Formula  Space group  System  Theory  Remark  Electron band mass [m0]  lab value
BiSb$_3$Se$_4$Te$_2$  Pm  -  PBE+D3(BJ)  doubtful: the gap is so narrow that the bands may be inverted  0.12  -
rhombohedral boron nitride  -  isolated sheet, 1 monolayer  LDA (VWN)  -  0.92  -
Mg2SiGeO6  R3  -  PW91  -  0.40  -
gamma-indium monoselenide  -  -  PBE+D3(BJ)  doubtful: the gap is so narrow that the bands may be inverted  0.06  electron mass = 0.138 m_e (gamma polytype, rhombohedral, in the basal plane, cyclotron mass measurement)
Cd$_3$HgMgSe$_5$  Cm  -  r2SCAN  -  0.10  -
LaY$_3$Zr$_4$O$_{14}$  R$\bar{3}$m  -  r2SCAN  -  0.78  -
Mg$_3$Zn$_2$CdTe$_6$  P31m  -  PBE  -  0.11  -
In2SeS  R3m  sheet, 4 layers  LDA  -  0.15  -